First-principles data

Task: estimate the r2SCAN+rVV10 result for K1 Mn1 O2 [P2_1/m].
Answer: enthalpy of formation -2.0 eV per atom

Q: What does r2SCAN+rVV10 give for ordered K0.5Na0.5AlS2 [P2_1]?
A: The calculated energy band gap is 4.2 eV.

Q: What does DFT-PBE give for C2 N1 V4 [P4_122] (compare: mixture)?
A: The electronic band gap at the PBE level is 0.00 eV.

Q: What does DFT-PBE give for Al3 Cu5 Li12 [Pmm2]?
A: The volume is 16 Å3/atom.

Q: What does evGW0 from r2SCAN give for MgSO4·H2O [C2/c]?
A: The lowest direct quasiparticle bandgap at the evGW₀ level is 10.09 eV.

Task: estimate the DFT-r2SCAN result for Ag1 Sn1 Sr1 [P6_3/mmc].
Answer: calculated energy band gap 0.0 eV

Q: What does r2SCAN+U give for Cu1 Fe1 O5 P1 [C2/c]?
A: The enthalpy of formation is -1.8 eV per atom.

Task: estimate the DFT-PBEsol result for copper pyrovanadate [C2/m].
Answer: net spin moment 0.0 μB/atom

Q: What does r2SCAN+rVV10 give for F3 K1 O1 V1 [Pc]?
A: The density is 3.22 g cm⁻³, the energy above the lowest-energy combination of other phases is 50 meV/atom and the cohesive energy E_c is 4.97 eV per atom.

Q: What does DFT-r2SCAN give for wurtzite copper(I) chloride?
A: The net spin moment is 0.0 μB/atom.

Task: estimate the r2SCAN+U result for Au1 Cs1 Fe2 O5 [Pmma].
Answer: density 5.68 g cm⁻³ and energy above the lowest-energy combination of other phases 115 meV/atom

When SnBr2 (Pnma) is measured, the band gap is 3.4 eV.
Q: What does DFT-HSE06 give for tin(II) bromide [Pnma]?
A: The calculated energy band gap is 3.5 eV.

Q: What does DFT-r2SCAN give for NbMoBe4 [F-43m]?
A: The net spin moment is 0.0 μB/atom.

Task: estimate the DFT-r2SCAN result for TiTaN2 [R-3m].
Answer: enthalpy of formation -1.5 eV per atom

Task: estimate the DFT-HSE06 result for Ba1 Li2 O8 W2 [P-3].
Answer: calculated energy band gap 6.8 eV

Q: What does r2SCAN+U+rVV10 give for rubidium nickel chloride [P6_3/mmc]?
A: The net spin moment is 0.0 μB/atom.

Task: estimate the r2SCAN+D4 result for (C3H7N)(C2N2S4) [P1].
Answer: volume 14 Å3/atom

Task: estimate the DFT-PBE result for Eu1 Mg2 Pd1 [Cmcm].
Answer: modulus of elasticity in shear 22 GPa and tensile modulus 56 GPa

Q: What does DFT-r2SCAN give for Gd1 Os5 Ta4 [P2/m]?
A: The net spin moment is 0.7 μB/atom.

Q: What does DFT-r2SCAN give for Mn3Ni3GeAs2 [P3m1]?
A: The net spin moment is 1.2 μB/atom.

Task: estimate the r2SCAN+rVV10 result for cobalt(II) perchlorate [R-3] (remark: the magnetic order is undecided).
Answer: maximum on-site magnetic moment 2.59 Bohr magnetons, spontaneous magnetization 0.25 T and lowest energy among non-FM spin configurations, referenced to FM 0.0 meV per magnetic atom

Task: estimate the r2SCAN+U+rVV10 result for Ag1 Cl3 V1 [P6_3/mmc].
Answer: enthalpy of formation -1.0 eV per atom

Task: estimate the r2SCAN+U result for Fe2VO5 [C2/c].
Answer: largest altermagnetic band splitting 0.45 eV and mean altermagnetic spin-splitting energy ⟨ΔE⟩ 0.162 eV

Task: estimate the r2SCAN+rVV10 result for Fe2 Se2 Tl1 [C2/m].
Answer: enthalpy of formation -0.3 eV per atom

Q: What does r2SCAN+D4 give for B4 H4 S6 [P-1]?
A: The enthalpy of formation is -0.3 eV per atom.

As measured, LaAlO3 (R-3c) has a density of 6.532 g/cm³ (perovskite, from unit-cell volume).
Task: estimate the DFT-PBE result for rhombohedral lanthanum aluminate.
Answer: density 6.36 g cm⁻³, energy above the lowest-energy combination of other phases -21 meV/atom and cohesive energy E_c 6.68 eV per atom

Task: estimate the DFT-PBE result for Al4 La1 Ni1 [Cmcm].
Answer: density 4.55 g cm⁻³, energy above the lowest-energy combination of other phases 17 meV/atom, cohesive energy E_c 4.32 eV per atom and D(E_F) 0.36 per eV per atom

Experimentally, Bi2S3 (Pnma) has a volume of 25.11 Å³/atom (diffraction).
Q: What does r2SCAN+rVV10 give for bismuth sulfide [C2/c]?
A: The volume is 26 Å3/atom.

Q: What does r2SCAN+rVV10 give for Sr1 Te3 Zr1 [Pnma]?
A: The calculated energy band gap is 0.0 eV.

Task: estimate the r2SCAN+U result for F6 Mn2 Rb1 [Imma].
Answer: net spin moment 1.0 μB/atom

Q: What does r2SCAN+U give for Cr2 F6 Rb1 [P2/m] (remark: the magnetic order is undecided)?
A: The net spin moment is 0.8 μB/atom.

Task: estimate the r2SCAN+rVV10 result for Br2 Cu1 Ga1 I2 [P-4].
Answer: enthalpy of formation -0.6 eV per atom